{"formula": "LiMoOsIr", "sg": "F-43m", "xc": "r²SCAN+rVV10", "volume [Å³ per atom]": 13.6}
{"formula": "ScTi4N5", "sg": "Immm", "xc": "r2SCAN", "volume [Å³ per atom]": 9.8}
{"formula": "MgAlSiP3", "sg": "Cm, monoclinic", "xc": "r2SCAN", "volume [Å³ per atom]": 20.8}
{"formula": "argutite (germania)", "xc": "r2SCAN", "volume [Å³ per atom]": 9.3, "expt.": "volume = 9.26 Å³/atom (diffraction)"}
{"formula": "La6TeO12", "sg": "R-3, rhombohedral", "xc": "r2SCAN", "volume [Å³ per atom]": 16.2}
{"formula": "K3NaMgP14", "sg": "P1, triclinic", "case": "non-spin-polarized", "xc": "r2SCAN", "volume [Å³ per atom]": 27.6}
{"formula": "lithium metagermanate", "sg": "C2/m, monoclinic", "xc": "r2SCAN", "volume [Å³ per atom]": 8.4, "expt.": "Li2GeO3 (Cmc21): volume = 10.66 Å³/atom (diffraction)"}
{"formula": "ZnAlSbTe", "sg": "Pmn21", "xc": "r2SCAN", "volume [Å³ per atom]": 29.0}
{"formula": "CaTh2Ni2", "sg": "P-6m2, hexagonal", "xc": "r2SCAN", "volume [Å³ per atom]": 28.5}
{"formula": "La2ZnGaSiAsO2", "sg": "R3m, rhombohedral", "xc": "r2SCAN", "volume [Å³ per atom]": 19.6}
{"formula": "MnBe3", "sg": "P63/mmc, hexagonal", "xc": "r2SCAN", "volume [Å³ per atom]": 9.0}
{"formula": "Zn3BeS4", "sg": "P-43m, cubic", "xc": "r2SCAN", "volume [Å³ per atom]": 18.2}
{"formula": "Cu4Zn5Al", "sg": "R-3m, rhombohedral", "xc": "r2SCAN", "volume [Å³ per atom]": 12.8}
{"formula": "rubidium tantalate", "sg": "Fd-3m, cubic", "xc": "r2SCAN", "volume [Å³ per atom]": 15.3, "expt.": "RbTaO3 (C2/m): volume = 16.53 Å³/atom (diffraction)"}
{"formula": "NbAl5", "sg": "P6322", "xc": "r2SCAN", "volume [Å³ per atom]": 16.0}
{"formula": "NaPd3Tl5", "sg": "P6/mmm", "xc": "r2SCAN", "volume [Å³ per atom]": 24.3}
{"formula": "KAu11Ga20", "sg": "P4/mmm, tetragonal", "xc": "r²SCAN+rVV10", "volume [Å³ per atom]": 19.1}
{"formula": "Ag2CuTaTe4", "sg": "P-42m, tetragonal", "xc": "r2SCAN", "volume [Å³ per atom]": 31.0}
{"formula": "CsAg3S2", "sg": "P-3m1, trigonal", "xc": "r2SCAN", "volume [Å³ per atom]": 31.4, "expt.": "CsAg3S2 (C2/m): volume = 24.09 Å³/atom (diffraction)"}
{"formula": "InSbTe", "sg": "Pnma, orthorhombic", "xc": "rev-vdW-DF2", "volume [Å³ per atom]": 33.7}
{"formula": "HgS", "sg": "P63/mmc", "xc": "r²SCAN+D4", "volume [Å³ per atom]": 25.5, "expt.": "HgS (F-43m): volume = 25.05 Å³/atom (diffraction)"}
{"formula": "TmAgTe2", "sg": "P-3m1, trigonal", "xc": "r²SCAN+rVV10", "volume [Å³ per atom]": 27.6}
{"formula": "HfO2", "sg": "Pnma", "xc": "PBE0", "volume [Å³ per atom]": 14.2, "expt.": "HfO2 (P21/c): volume = 11.53 Å³/atom (diffraction)"}
{"formula": "Pt4ZnSi3", "sg": "R3, rhombohedral", "xc": "PBEsol", "volume [Å³ per atom]": 14.2}